Cs2In7Sb (P-4m2, tetragonal), (101) surface | r2SCAN | surface energy: 0.4 J/m²
CuCd2GaTe4 (I-4, tetragonal) | HSEsol | static dielectric constant: 11
Li2NiIn (F-43m) | r2SCAN+rVV10 | magnetic moment: 0.0 μB per atom
In2BiTe (R-3m, rhombohedral), (01-12) surface | r2SCAN+rVV10 | surface energy: 0.6 J/m²
NaGaTe2 (I4/mcm, tetragonal) | DD-RSH-CAM with spin-orbit coupling | calculated excess of the least direct gap over the band gap by DD-RSH-CAM: 0.25 eV
MgSnSb2 (I41/amd, tetragonal) | r2SCAN+rVV10 | magnetic moment: 0.0 μB per atom
HfZrTc2 (Fm-3m) | r2SCAN | magnetic moment: 0.0 μB per atom
silver metasilicate (Cmc21, orthorhombic) | r2SCAN | volume: 14 Å³ per atom; vs expt.: Ag2SiO3 (P212121): volume = 13.35 Å³/atom (diffraction)
FeGeSbO6 (P42nm, tetragonal) | r2SCAN+U | lowest optical vibration at Γ: 126 cm⁻¹
low-temperature orthorhombic La2NiO4 | r2SCAN+U, with HSE06's ε∞ | highest vibration at Γ, with the longitudinal shift: 691 cm⁻¹
Li4Nb2O5 (Cmmm, orthorhombic), (010) surface | r2SCAN | surface energy: 0.9 J/m²
In3GaP4 (P-43m) | r2SCAN | lattice thermal conductivity along a at 300 K by the Boltzmann equation in r2SCAN: 48.95 W/(m K) | lattice thermal conductivity along b at 300 K by the Boltzmann equation in r2SCAN: 48.95 W/(m K) | lattice thermal conductivity along c at 300 K by the Boltzmann equation in r2SCAN: 48.95 W/(m K) | free path beyond which half of the heat is carried at 300 K by the Boltzmann equation in r2SCAN: 520.4 nm | mean lattice thermal conductivity with one isotope of each element at 300 K by the Boltzmann equation in r2SCAN: 49.73 W/(m K) | share of the heat-carrying phonons' scattering that is by four-phonon collisions at 300 K by the Boltzmann equation in r2SCAN: 26.0 %